When Mo2Re2S5TeSe2 (Pm) (+0.5% uniaxial strain along [100]) is calculated with r2SCAN+D3(BJ), the unit-cell edge length a is 5.615 Å, the b-axis length is 3.214 Å, the unit-cell edge length c is 12.87 Å, the density is 7.226 g/cm³, the avg. NN distance rNN is 2.424 Å and the minimum distance from Mo to its nearest neighbors is 2.384 Å.

When TaW2S2Se4 (P3m1, No. 156) (P = 4 GPa) is calculated with r2SCAN+D3(BJ), the unit-cell edge length a is 3.266 Å, the unit-cell edge length c is 18.79 Å, the density is 8.888 g/cm³, the avg. NN distance rNN is 2.491 Å, the minimum distance from S to its nearest neighbors is 2.443 Å and the longest center-to-vertex distance in the S coordination polyhedron is 2.449 Å.

When ZrTiVN3 (P3m1, No. 156) (+2.4% (0001) biaxial strain) is calculated with r2SCAN, the unit-cell edge length a is 3.141 Å, the unit-cell edge length c is 7.269 Å, the density is 6.205 g/cm³, the avg. NN distance rNN is 2.158 Å, the longest center-to-vertex distance in the N coordination polyhedron is 2.262 Å and the lattice strain Δd/d0 of the (0001) planes is -2.048 %.

When Co2NiCu (P21/m, No. 11) (uniaxial strain ε = +1.5% along [100]) is calculated with PBEsol, the unit-cell edge length a is 4.354 Å, the b-axis length is 2.441 Å, the unit-cell edge length c is 8.142 Å, the density is 9.340 g/cm³, the avg. NN distance rNN is 2.431 Å and the minimum distance from Co to its nearest neighbors is 2.420 Å.

We ran HSE06+D3 on C14H14Cl2N2O4Pt (C2/c, No. 15) (P = 1.5 GPa) and found that its unit-cell edge length a is 13.17 Å, its b-axis length is 7.978 Å, its unit-cell edge length c is 14.21 Å, its density is 2.424 g/cm³, its avg. NN distance rNN is 1.230 Å and its minimum distance from N to its nearest neighbors is 1.339 Å. Experimentally, C14H14Cl2N2O4Pt (C2/c) has a = 13.056, b = 8.203, c = 15.312 Å (single crystal, 150 K, single-crystal X-ray diffraction, on the paper's own axes).

We ran r2SCAN+D3(BJ) on SnAu2H8 (P-1) and found that its unit-cell edge length a is 4.588 Å, its b-axis length is 4.973 Å, its unit-cell edge length c is 6.105 Å, its density is 7.058 g/cm³, its avg. NN distance rNN is 1.733 Å and its minimum distance from Au to its nearest neighbors is 1.700 Å.

We ran PBEsol on ZnAuSb (P63mc, No. 186) (+3% (0001) biaxial strain) and found that its unit-cell edge length a is 4.441 Å, its unit-cell edge length c is 7.772 Å, its density is 9.609 g/cm³, its avg. NN distance rNN is 2.640 Å, its minimum distance from Zn to its nearest neighbors is 2.599 Å and its longest center-to-vertex distance in the Zn coordination polyhedron is 2.599 Å.

When Ir3Cu2 (R-3m) is calculated with r2SCAN, the unit-cell edge length a is 2.690 Å, the unit-cell edge length c is 32.11 Å, the density is 17.42 g/cm³ and the avg. NN distance rNN is 2.633 Å.

We ran r2SCAN on MgHfCu4 (F-43m, No. 216) and found that its unit-cell edge length a is 6.968 Å, its density is 8.971 g/cm³ and its avg. NN distance rNN is 2.602 Å.

When YCoNi3Sn6 (Cm, No. 8) (-1% (001) biaxial strain) is calculated with r2SCAN, the unit-cell edge length a is 9.259 Å, the b-axis length is 9.379 Å, the unit-cell edge length c is 6.709 Å, the density is 8.170 g/cm³, the avg. NN distance rNN is 2.559 Å and the minimum distance from Y to its nearest neighbors is 3.147 Å.

We ran rVV10 on C6H8Al2O4 (P-1, No. 2) (uniaxial strain ε = +1% along [001]) and found that its unit-cell edge length a is 4.976 Å, its b-axis length is 5.064 Å, its unit-cell edge length c is 8.326 Å, its density is 1.671 g/cm³, its avg. NN distance rNN is 1.156 Å and its minimum distance from H to its nearest neighbors is 0.980 Å.

When Cu2InBSe4 (C2, No. 5) is calculated with r2SCAN, the unit-cell edge length a is 7.799 Å, the b-axis length is 10.83 Å, the unit-cell edge length c is 5.515 Å, the density is 5.730 g/cm³ and the avg. NN distance rNN is 2.240 Å.

We ran r2SCAN on VTiSi4 (F222) and found that its unit-cell edge length a is 4.662 Å, its b-axis length is 8.085 Å, its unit-cell edge length c is 8.416 Å, its density is 4.421 g/cm³, its avg. NN distance rNN is 2.487 Å and its minimum distance from V to its nearest neighbors is 2.512 Å.

We ran r2SCAN+rVV10 on HfSn2SSe5 (P3m1, No. 156) and found that its unit-cell edge length a is 3.779 Å, its unit-cell edge length c is 18.59 Å, its density is 6.088 g/cm³ and its avg. NN distance rNN is 2.668 Å.

We ran HSE06 on Ba4SnF10 (I4/m, No. 87) and found that its unit-cell edge length a is 9.694 Å, its unit-cell edge length c is 6.136 Å, its density is 4.942 g/cm³ and its avg. NN distance rNN is 2.613 Å.

We ran r2SCAN+D3(BJ) on ordered MoReS0.5Se3.5 (Cm, No. 8) and found that its unit-cell edge length a is 26.55 Å, its b-axis length is 3.218 Å, its unit-cell edge length c is 5.777 Å, its density is 7.921 g/cm³, its avg. NN distance rNN is 2.479 Å and its interaxial angle β in the conventional cell is 102.6 °.

When ordered ZrSe0.75S0.25 (C2, No. 5) is calculated with r2SCAN, the unit-cell edge length a is 5.031 Å, the b-axis length is 12.38 Å, the unit-cell edge length c is 5.030 Å, the density is 6.717 g/cm³, the avg. NN distance rNN is 2.702 Å and the interaxial angle β in the conventional cell is 90.23 °.

We ran r2SCAN on RuCo2Ni2Si10 (R3m, No. 160) (uniaxial strain ε = +1.2% along [0001]) and found that its unit-cell edge length a is 3.765 Å, its unit-cell edge length c is 48.23 Å, its density is 5.194 g/cm³, its avg. NN distance rNN is 2.307 Å, its minimum distance from Ru to its nearest neighbors is 2.399 Å and its longest center-to-vertex distance in the Ru coordination polyhedron is 2.559 Å.

We ran r2SCAN on Co2Ni2In2BiSb (Pm, No. 6) and found that its unit-cell edge length a is 5.170 Å, its b-axis length is 3.921 Å, its unit-cell edge length c is 6.870 Å, its density is 9.487 g/cm³, its avg. NN distance rNN is 2.567 Å and its interaxial angle β in the conventional cell is 90.05 °.

When W3Se4STe (Cm, No. 8) (P = 4 GPa) is calculated with r2SCAN+D3(BJ), the unit-cell edge length a is 12.74 Å, the b-axis length is 3.283 Å, the unit-cell edge length c is 9.982 Å, the density is 9.675 g/cm³, the avg. NN distance rNN is 2.493 Å and the minimum distance from Te to its nearest neighbors is 2.693 Å.

When ordered TiFeIrAl0.5Ga0.5 (P-4m2, No. 115) is calculated with r2SCAN, the unit-cell edge length a is 4.210 Å, the unit-cell edge length c is 5.956 Å, the density is 10.83 g/cm³ and the avg. NN distance rNN is 2.573 Å.

We ran r2SCAN on NiAg4Al5 (P3m1, No. 156) and found that its unit-cell edge length a is 2.880 Å, its unit-cell edge length c is 21.75 Å, its density is 6.645 g/cm³, its avg. NN distance rNN is 2.668 Å, its minimum distance from Al to its nearest neighbors is 2.436 Å and its longest center-to-vertex distance in the Al coordination polyhedron is 2.880 Å.

We ran r2SCAN on Pb2Y2ZnW2O12 (R-3, No. 148) (+0.5% (0001) biaxial strain) and found that its unit-cell edge length a is 5.627 Å, its unit-cell edge length c is 26.45 Å, its density is 8.364 g/cm³, its avg. NN distance rNN is 2.036 Å, its minimum distance from Pb to its nearest neighbors is 2.529 Å and its longest center-to-vertex distance in the Pb coordination polyhedron is 2.551 Å.

When CoNiGe2Si2 (R3m, No. 160) (P = 7.5 GPa) is calculated with r2SCAN, the unit-cell edge length a is 3.809 Å, the unit-cell edge length c is 18.83 Å, the density is 6.717 g/cm³, the avg. NN distance rNN is 2.285 Å, the minimum distance from Si to its nearest neighbors is 2.225 Å and the longest center-to-vertex distance in the Si coordination polyhedron is 2.340 Å.

We ran r2SCAN on Ca2Pt2Zn (Immm) and found that its unit-cell edge length a is 4.219 Å, its b-axis length is 5.688 Å, its unit-cell edge length c is 8.690 Å, its density is 8.531 g/cm³ and its avg. NN distance rNN is 2.749 Å.

We ran r2SCAN on La2NiPtO6 (P21/c, No. 14) (ferromagnetic (001) sheets with alternating magnetization) and found that its unit-cell edge length a is 5.560 Å, its b-axis length is 5.672 Å, its unit-cell edge length c is 9.646 Å, its density is 8.369 g/cm³ and its avg. NN distance rNN is 2.110 Å. Experimentally, La2NiPtO6 (P21/c) has a = 5.574, b = 5.63 Å (X-ray powder Rietveld, on the paper's own axes).

When Sc4CoCu3 (Pmm2) is calculated with r2SCAN, the unit-cell edge length a is 3.305 Å, the b-axis length is 4.264 Å, the unit-cell edge length c is 9.730 Å, the density is 5.200 g/cm³ and the avg. NN distance rNN is 2.612 Å.

We ran r2SCAN on RuCuAl4 (P4/mmm) (+0.75% biaxial strain in the (001) plane) and found that its unit-cell edge length a is 4.144 Å, its unit-cell edge length c is 5.734 Å, its density is 4.596 g/cm³, its avg. NN distance rNN is 2.516 Å, its minimum distance from Al to its nearest neighbors is 2.514 Å and its longest center-to-vertex distance in the Al coordination polyhedron is 2.525 Å.

When Ga2STe2 (Imm2, No. 44) (-0.75% (100) biaxial strain) is calculated with HSE06, the unit-cell edge length a is 4.146 Å, the b-axis length is 11.91 Å, the unit-cell edge length c is 5.872 Å, the density is 4.889 g/cm³, the avg. NN distance rNN is 2.388 Å and the lattice strain Δd/d0 of the (100) planes is 0.161 %.

We ran HSE06 on chalcopyrite AgAlSe2 (uniaxial strain ε = -0.5% along [001]) and found that its unit-cell edge length a is 6.018 Å, its unit-cell edge length c is 10.92 Å, its density is 4.919 g/cm³, its avg. NN distance rNN is 2.465 Å, its minimum distance from Se to its nearest neighbors is 2.396 Å and its longest center-to-vertex distance in the Se coordination polyhedron is 2.674 Å. Experimentally, unstrained AgAlSe2 (I-42d) has a = 5.968 Å. Experimentally, unstrained AgAlSe2 (chalcopyrite, I-42d) has a density of 5.07 g/cm³ (X-ray).

When ordered GeS0.5Te0.5 (R3m, No. 160) (+0.75% (0001) biaxial strain) is calculated with PBEsol, the unit-cell edge length a is 4.000 Å, the unit-cell edge length c is 19.55 Å, the density is 5.609 g/cm³, the avg. NN distance rNN is 2.717 Å, the minimum distance from Te to its nearest neighbors is 2.821 Å and the longest center-to-vertex distance in the Te coordination polyhedron is 3.048 Å.

We ran r2SCAN on Au5Al (P4/mmm, No. 123) (-0.8% (001) biaxial strain) and found that its unit-cell edge length a is 3.456 Å, its unit-cell edge length c is 8.566 Å, its density is 16.42 g/cm³, its avg. NN distance rNN is 2.771 Å, its minimum distance from Au to its nearest neighbors is 2.693 Å and its longest center-to-vertex distance in the Au coordination polyhedron is 3.456 Å.